Au2Ag5 [I4/mmm], -2% biaxial strain in the (100) plane
functional: HISS
remark: doubtful: the k-mesh, or the interpolation on it, may be too coarse
N(E) within ~0.2 eV of EF: 0.198 states/eV per atom

Hg2Cd3S3Te2 [I-4m2]
functional: DFT-r2SCAN
E_f: -0.47 eV per atom

tetradymite Bi2Te2S
functional: HSE06+D3
computed band gap: 0.73 eV
measured: band gap 0.22 eV (polycrystal, from the Seebeck coefficient against temperature)

CO2 [P42/mnm], at 6 GPa
functional: HSE06+D3
computed band gap: 8.55 eV

TiWGe [P4/nmm]
functional: DFT (LDA)
remark: doubtful: it includes the strain energy of another functional's geometry
E_f: -0.34 eV per atom

Ni2CuSn2 [P3m1]
functional: DFT-PBEsol
N(E) within ~0.2 eV of EF: 0.357 states/eV per atom

Mo3Rh4Ir [Cmm2]
functional: DFT-HSE06
N(E) within ~0.2 eV of EF: 0.676 states/eV per atom

Sn4Pd8CaSr [I422]
functional: DFT-r2SCAN
density ρ: 8.624 g cm⁻³
average distance from each atom to its closest neighbor: 2.768 Å
unit-cell edge length a: 8.106 Å
unit-cell edge length c: 8.521 Å
average of the 11 shortest interatomic distances from the Pd site: 2.915 Å

GaAl7Ir2Ba2 [P2/m]
functional: DFT-r2SCAN
average of the 2 shortest interatomic distances from the Ga site: 2.386 Å

Mo2Ti4ZrHfC6 [Pm]
functional: PET-OMat-S (machine-learned potential)
volume per atom: 12.2 Å³/atom

CrScMg2O6 [C2/m], on the lattice of Mg2ScMoO6
functional: DFT-r2SCAN
largest local magnetic moment (spin contribution): 1.427 μ_B

IrTi2WO8 [Cmm2], -0.75% uniaxial strain along [001]
functional: PBEsol+DMFT
largest persistent d-electron local moment in the paramagnet: 0.069 μ_B
largest instantaneous d-shell magnetic moment: 1.186 μ_B
mass enhancement m*/m: 1.023

TaScN2O [P4mm], at 10 GPa
functional: MACE-MPA-0 (machine-learned potential)
bulk modulus B0: 81 GPa

Al3Si5N9O [Pbcm]
functional: B3PW91
computed lowest direct band-gap energy E_dir: 3.375 eV

C24H16S2 [P21/c], at 0.5 GPa
functional: r2SCAN+D3(BJ)-ATM
electron effective mass m*: 1.92 m₀

Ni4WTi5 [P4/mmm]
functional: MACE-MPA-0 (machine-learned potential)
volume per atom: 14.1 Å³/atom

TaCsF6 [R-3m], on the lattice of RbTaF6
functional: DD-r2SCANH
computed band gap: 12.07 eV

CoNi2Zn [P4/mmm]
functional: MS-B86bl
remark: doubtful: it relaxed to a cell whose proportions differ from the given one's by over 8%
net magnetization: 0.70 Bohr magnetons per atom

InGa6As7 [R3m]
functional: DFT-PBEsol
E_f: -0.28 eV per atom

TiPtRu2Si4 [Pm], on the lattice of TiPtNi2Si4
functional: DFT-r2SCAN
N(E) within ~0.2 eV of EF: 0.556 states/eV per atom

Ni2NpGe2 [I4/mmm]
functional: MACE-MPA-0 (machine-learned potential)
remark: not the ground state
E_f: -0.35 eV per atom

ZrTi2CrN4 [R3m]
functional: PBEsol+DMFT
largest persistent d-electron local moment in the paramagnet: 1.933 μ_B
largest instantaneous d-shell magnetic moment: 2.457 μ_B

Ni3Sb [P63/mmc]
functional: MACE-MPA-0 (machine-learned potential)
elastic stiffness c44: 46.08 GPa
isotropic Poisson ratio (VRH): 0.342
polycrystalline P-wave velocity: 4.914 km/s
vt (polycrystal): 2.409 km/s
elastic Debye temperature θD: 343.1 K

Cd5MgS4Te2 [P3m1]
functional: DFT-r2SCAN
elastic stiffness c13: 37.46 GPa
elastic stiffness c33: 83.34 GPa
elastic stiffness c44: 13.00 GPa
isotropic Poisson ratio (VRH): 0.364
polycrystalline P-wave velocity: 3.892 km/s
vt (polycrystal): 1.802 km/s